Calculated properties

1. SrCaTi2O6 (Cmcm): HSEsol computed VBM–CBM gap 3.47 eV
2. FeMoPBi (P3m1), +3.38% shear strain between [0001] and [1-100]: LDA computed VBM–CBM gap 0.00 eV
3. MgZn$_{3}$S$_{2}$Se$_{2}$ (Amm2): GGA-PBEsol computed VBM–CBM gap 1.67 eV
4. Cs2HgPBr6 (P4/mmm): rev-vdW-DF2 computed VBM–CBM gap 0.00 eV
5. ZrWS2 (Pmm2), -1% uniaxial strain along [010]: rev-vdW-DF2 computed VBM–CBM gap 0.00 eV
6. Ti$_{2}$AgCu (P4mm), +1.12% shear strain between [001] and [100]: LDA computed VBM–CBM gap 0.00 eV
7. 1T-SnSe2 (P-3m1), +3% biaxial strain in the (0001) plane, other dimensions held: PBEsol0 (remark: doubtful: the step to a band edge, which was taken from another method's bands, may not hold here) computed VBM–CBM gap 1.42 eV [observed: unstrained SnSe2 (1T layered hexagonal (trigonal), P-3m1): band gap 1.21 eV (77.6 K, scanning tunneling spectroscopy)]
8. Mn$_{2}$AuIn (P4/mmm), +1% biaxial strain in the (110) plane: GGA-PBE computed VBM–CBM gap 0.00 eV
9. MgCuH$_{3}$F (Amm2): GGA-PBE computed VBM–CBM gap 0.00 eV
10. Sn$_{2}$HfZrO$_{6}$ (Fm$\bar{3}$m): HSE06@PBE computed VBM–CBM gap 2.74 eV
11. MgCdSTe (P3m1), +3% biaxial strain in the (0001) plane: GGA-PBE computed VBM–CBM gap 0.67 eV
12. VWSb$_{2}$ (P$\bar{3}$m1): RPBE computed VBM–CBM gap 0.00 eV
13. HfVN$_{2}$ (P4/mmm), -3.6% uniaxial strain along [100]: LDA (remark: not the ground state) computed VBM–CBM gap 0.00 eV
14. AlBN2 (P-62m), at 2 GPa: HSE06@PBE computed VBM–CBM gap 3.48 eV
15. TiZr2TaSi4 (Pmm2), +2.4% uniaxial strain along [010], other dimensions held: GGA-PBE computed VBM–CBM gap 0.00 eV
16. Cs$_{3}$TaO$_{8}$ (I$\bar{4}$2m): GGA-PBE computed VBM–CBM gap 3.17 eV